Calculated properties

Calculations on Nb4WSi3 (niobium tungsten silicide) (space group I4/mcm) with r²SCAN yield a V/N of 15.7 A^3/atom.
Calculations on CsAg7Bi8F32 (cesium silver bismuth fluoride) (space group P4/mmm) with r2SCAN0 yield a V/N of 15.5 A^3/atom.
Calculations on SnP2S7 (space group C2) with HSE06+D3 yield a V/N of 25.3 A^3/atom.
Calculations on LaIr2Si2 (space group I4/mmm) with r²SCAN yield a V/N of 17.6 A^3/atom. Experiment gives it a volume of 17.18 Å³/atom (diffraction).
With r²SCAN, we obtain for Ni4OsPt10Zn (space group P4/mmm) a V/N of 14.0 A^3/atom.
Calculations on Zr5Cd4PbB8 (zirconium cadmium lead boride) (space group P-3m1) with r²SCAN yield a V/N of 14.6 A^3/atom.
With r²SCAN, we obtain for Al35SbB12N48 (space group P1) a V/N of 9.7 A^3/atom.
With r²SCAN, we obtain for Sc3Mg12Si (space group P21/m) a V/N of 22.5 A^3/atom.
Calculations on WO3 (space group P6/m) with PBEsol yield a V/N of 14.3 A^3/atom. Measurements on WO3 (P21/c) find a volume of 13.24 Å³/atom (diffraction).
With r2SCAN+D4, we obtain for TaSe2 (tantalum selenide) (space group R-3m) a V/N of 22.6 A^3/atom. As measured, TaSe2 (P63/mmc) has a volume of 21.58 Å³/atom (diffraction).
Calculations on intermetallic YZrMnAl3 (space group P63mc) with r²SCAN yield a V/N of 18.8 A^3/atom.
With r²SCAN, we obtain for LiBe2AlTe4 (lithium beryllium aluminum telluride) (space group Pc) a V/N of 26.0 A^3/atom.
With r²SCAN, we obtain for B1 MgSe a V/N of 20.5 A^3/atom.
With r²SCAN, we obtain for Sr3GeO (space group Pnma) a V/N of 25.8 A^3/atom. In the lab, it shows a volume of 25.73 Å³/atom (diffraction).
With PBE0, we obtain for CaAlBO4 (space group Pnma) a V/N of 10.1 A^3/atom. Experimentally, CaAlBO4 (Ccc2) has a volume of 12.89 Å³/atom (diffraction).
Calculations on RaLa24As23 (radium lanthanum arsenide) (space group I422) with r²SCAN yield a V/N of 27.1 A^3/atom.
With HSE06, we obtain for GeSClF (space group Pna21) a V/N of 33.1 A^3/atom.
Calculations on LiAlSi2N4 (space group Pbca) with r²SCAN yield a V/N of 9.8 A^3/atom.
Calculations on Cs2NaYBr6 (cesium sodium yttrium bromide) (space group P21/c) with r²SCAN yield a V/N of 36.4 A^3/atom. Measurements on Cs2NaYBr6 (Fm-3m) find a volume of 36.12 Å³/atom (diffraction).
Calculations on Ta8N13 (tantalum nitride) (space group Amm2) with r²SCAN yield a V/N of 12.9 A^3/atom.
Calculations on intermetallic Ni2Ir5Pt2 (space group P-3m1) with r²SCAN yield a V/N of 13.8 A^3/atom.
Calculations on RbKTa2Te2O12 (space group C2221) with HSE06 yield a V/N of 15.0 A^3/atom.
Calculations on LiCu2TaTe4 (lithium copper tantalum telluride) (space group P-42m) with r2SCAN+rVV10 yield a V/N of 28.0 A^3/atom.
Calculations on HgZn3Ga4Sb4Te4 (space group Cm) (treated as non-magnetic) with r2SCAN+rVV10 yield a V/N of 29.1 A^3/atom.